r2SCAN gives NaFe3Pd4 [Pmmm, no. 47] a V/N of 14.7 A^3/atom. r²SCAN+rVV10 predicts that CsPb2FeO6 [C2/m, no. 12] has a magnetization M of 0.00 Bohr magnetons per atom. Measurements on CuTe (Pmmn) find a volume of 21.37 Å³/atom (diffraction). r²SCAN+rVV10 predicts that copper(II) telluride [P21/c, no. 14] has a V/N of 23.3 A^3/atom. optB86b-vdW gives BaCaSn [P63/mmc] a V/N of 35.6 A^3/atom. r²SCAN+U gives KVO2 [Pbca, no. 61] a volumetric mass density of 3.18 g cm⁻³ and an energy above the lowest-energy combination of other phases of 85 meV per atom. r2SCAN predicts that Ta2MoO8 [Cm, no. 8] has a volumetric mass density of 6.39 g cm⁻³, an energy above the lowest-energy combination of other phases of 40 meV per atom and an atomisation energy per atom of 6.72 eV/atom. r2SCAN predicts that NaLiCrO4 [Cmcm, no. 63] has a formation energy from the elements of -2.09 eV/atom. r²SCAN+D4 gives LaAcSeS2 [Pnma, no. 62] a calculated bandgap energy of 1.36 eV. r²SCANh gives BGGS [P1, no. 1] a formation energy from the elements of -1.14 eV/atom. r2SCAN gives Os6GaB3 [P-6m2, no. 187] (nonmagnetic calculation) a formation energy from the elements of -0.13 eV/atom. Experimentally, CrCl3 (R-3) has an ordered moment of 2.86 μB (single crystal, for Cr, 5.5 K, single-crystal neutron diffraction) and a saturation magnetisation of 0.39 T (BiI3 type). r²SCAN+rVV10 gives rhombohedral CrCl3 [R-3] (remark: the magnetic order is undecided) a largest site-resolved magnetic moment of 2.70 μB, a saturation magnetisation μ_0M_s of 0.40 T and a magnetic energy difference ΔE = E_other − E_FM (lowest-energy other order) of 0.0 meV per magnetic atom. r2SCAN gives La4Cu3MoO12 [Pmmn, no. 59] a largest site-resolved magnetic moment of 0.56 μB and a saturation magnetisation μ_0M_s of 0.00 T. When Cu2MnIn (Fm-3m) is measured, the volume is 15.02 Å³/atom (diffraction). PBE predicts that Cu2MnIn [Fm-3m, no. 225] has a V/N of 14.9 A^3/atom. r2SCAN gives Ca5PdSn2 [Fmmm] a magnetization M of 0.07 Bohr magnetons per atom. PBE gives NaGaTe2 [I-42d, no. 122] a formation energy from the elements of -0.59 eV/atom. HSE06 predicts that NaInS2 [R-3m, no. 166] has a calculated lowest direct bandgap of 3.04 eV. r²SCAN+U predicts that Ni2MoO5 [I41/amd, no. 141] has a calculated bandgap energy of 1.39 eV. r2SCAN gives TaCoGe [Pnma, no. 62] a volumetric mass density of 12.56 g cm⁻³, an atomisation energy per atom of 5.88 eV/atom and a DOS at E_F of 0.22 per eV per atom. HSE06 predicts that potassium chromite [I-42d, no. 122] has a calculated bandgap energy of 1.41 eV. HSE06 gives La2NbReN6 [P21, no. 4] a calculated bandgap energy of 1.13 eV. PBE gives Mn2O3Br [R-3m, no. 166] a volumetric mass density of 4.85 g cm⁻³, an energy above the lowest-energy combination of other phases of 104 meV per atom, an atomisation energy per atom of 4.44 eV/atom and a DOS at E_F of 0.27 per eV per atom. r2SCAN predicts that Hf2InN [P63/mmc, no. 194] has a magnetization M of 0.00 Bohr magnetons per atom. HSEsol predicts that vacancy-ordered double perovskite Cs2PtCl6 [Fm-3m] has a formation energy from the elements of -1.43 eV/atom. r²SCAN+U gives Mn3F8 [C2, no. 5] a formation energy from the elements of -2.78 eV/atom. Experimentally, Sb2Se3 (Pnma) has a formation enthalpy of -128.7 kJ/mol, or -0.2668 eV/atom (298.15 K, weighted average of two determinations, calorimetry). r²SCAN+rVV10 gives antimonselite (antimony triselenide) a formation energy from the elements of -0.29 eV/atom. an independent-particle absorption spectrum (r²SCAN+D4, shifted to HSE06's gap) gives C8H6O4S2 [P-1, no. 2] (gap: HSE06, wavelength: 589, thickness: 500) a calculated blueshift of the optical absorption onset from the electronic band gap of 0.01 eV, an absorption coefficient at 589 nm of 0.00 per μm, a maximum theoretical power conversion efficiency (PCE) of a solar absorber layer 500 nm thick of 9.6 %, a n at 589 nm of 2.04 and a 589 nm birefringence of 0.709. r2SCAN gives TaNi2P [Pnma, no. 62] a formation energy from the elements of -0.62 eV/atom. r²SCAN+rVV10 predicts that Na2CuBe3P3 [P63/mmc, no. 194] has a shear modulus G of 32.9 GPa and a Young's modulus (Y) of 84.1 GPa. r2SCAN predicts that La4CuCd3 [P4/mmm, no. 123] has a magnetization M of 0.10 Bohr magnetons per atom. r2SCAN gives LiLa2MnO6 [P-1, no. 2] a volumetric mass density of 6.39 g cm⁻³ and an atomisation energy per atom of 5.82 eV/atom. r2SCAN predicts that Ag2ZnGaS4 [I-4] has a magnetization M of 0.00 Bohr magnetons per atom. r2SCAN predicts that Y2MoBe4S [R-3m, no. 166] has a formation energy from the elements of -0.67 eV/atom.